Calculated properties

famatinite InGa3As4, at a pressure of 1.5 GPa
functional: HSE06
calculated band gap: 1.10 eV
experiment: In0.25Ga0.75As (alloy, F-43m): band gap 1.18 eV (film, strained on GaAs, optical measurement)

MnTe (space group F-43m, #216), at the lattice parameters of MgTe
functional: HSE06
calculated band gap: 1.76 eV
experiment: MnTe (zincblende, F-43m): band gap 3.2 eV (film)

Bi2Ti4O11 (space group C2/m, #12), +1% uniaxial deformation along [010], cell otherwise fixed
functional: rVV10
calculated band gap: 2.13 eV
experiment: unstrained Bi2Ti4O11 (monoclinic, C2/c): optical gap 3.24 eV (powder, UV-Vis diffuse reflectance)

BiSBr (space group P21/m), +1.6% biaxial strain in the (100) plane, other dimensions held
functional: HSE06+D3
calculated band gap: 2.21 eV
experiment: unstrained BiSBr (SbSI type, Pnma): band gap 1.88 eV

BaZrS3 (space group Pm-3m)
functional: r2SCAN
calculated band gap: 0.80 eV
experiment: BaZrS3 (Pnma): band gap 1.88 eV (powder, diffuse reflectance)

Cs2NaInBr5Cl (space group I4mm, #107)
functional: M06-HF
calculated band gap: 8.72 eV

RbLi2InBr5Cl (space group P1, #1), at a pressure of 1 GPa
functional: DD-r²SCANH
calculated band gap: 5.95 eV

Rh3AgGa2 (space group P4/mmm, #123)
functional: HSE06
calculated band gap: 0.00 eV